- SmNi4Sn2 [I4/mcm]: MACE-MPA-0 (machine-learned potential) G_VRH 29.59 GPa, modulus of elasticity (Hill average) 81.79 GPa, elastic tensor component C11 158.8 GPa, elastic tensor component C12 91.02 GPa, elastic tensor component C13 85.09 GPa, elastic tensor component C33 206.4 GPa
- Y6Pt13Ga4 [#229], Zn dopant on a Pt site (ZnPt) (next to 6 Y), 1 out of 26: r2SCAN+rVV10 DOS within ~0.4 eV of EF 0.388 states/eV per atom
- Zr4PdAg (101) surface [#123], 12.6 Å slab: r2SCAN surface energy per unit area 1.97 J/m²
- Al (110) surface [#139], 16.0 Å slab: optB86b-vdW WF 4.39 eV [expt.: Al (fcc, Fm-3m): work function 4.28 eV ((110) face)]
- Cd3HgZn2Se6 [#8], neutral Cd vacancy defect (VCd) (site 2 of 3), cell size N_atoms = 36: r2SCAN average displacement of first-nearest-neighbor atoms away from the defect site -0.211 Å, max. displacement of host atoms 0.364 Å
- ZrS2Br2 [#2]: rVV10 CBM effective mass 2.64 mₑ
- Cu6InGa [#187], Pd dopant on a Cu site (PdCu) (site 1 of 2), 1 out of 36: HISS DOS within ~0.4 eV of EF 0.225 states/eV per atom
- LaCrF6 [Fm-3m]: PBEsol G_VRH 30.78 GPa, modulus of elasticity (Hill average) 82.29 GPa, elastic tensor component C11 212.8 GPa, elastic tensor component C12 19.73 GPa, elastic tensor component C44 10.65 GPa, maximum local spin moment 2.490 μB
- TiSn3S3Se5 [Pm], sheet, 2 layers: LDA (remark: doubtful) ionization potential 6.25 eV
- monazite-type SrSeO4, Ba dopant on a Sr site (BaSr), 1 out of 4: r2SCANh calculated widest band gap in the vicinity of the Fermi level 5.750 eV, calculated HOMO-LUMO energy gap ΔEHL 5.750 eV
- Nb2Cu [#140]: PET-MAD-S 1.6 (machine-learned potential) formation energy from the elements 0.08 eV per atom
- alpha-Na2UO4, Sr dopant on a Na site (SrNa), 1 out of 8: OFR2 total spin magnetic moment of the cell 1 μB, maximum local spin moment 0.293 μB
- Sc2InSe (11-20) surface [#194], 9.1 Å slab: r2SCAN mean nearest-neighbour distance 2.711 Å, film thickness (nucleus to nucleus) 7.948 Å, shortest interatomic contact 2.605 Å
- SrSi2-type BaSi2, Nb dopant on a Si site (NbSi), 1 out of 16: LDA (remark: doubtful: it includes the strain energy of another functional's geometry) substitution energy 2.54 eV
- Cs2SnCl4Br2 [#139], neutral Cl self-interstitial (Cl_i), cell size N_atoms = 36: r2SCAN+D3(BJ) calculated widest band gap in the vicinity of the Fermi level 1.142 eV, calculated HOMO-LUMO energy gap ΔEHL 1.142 eV
- Rh4ZnGe2 [P4/mmm], Li substituting for Zn, 1 in 4: PBEsol substitution energy -0.28 eV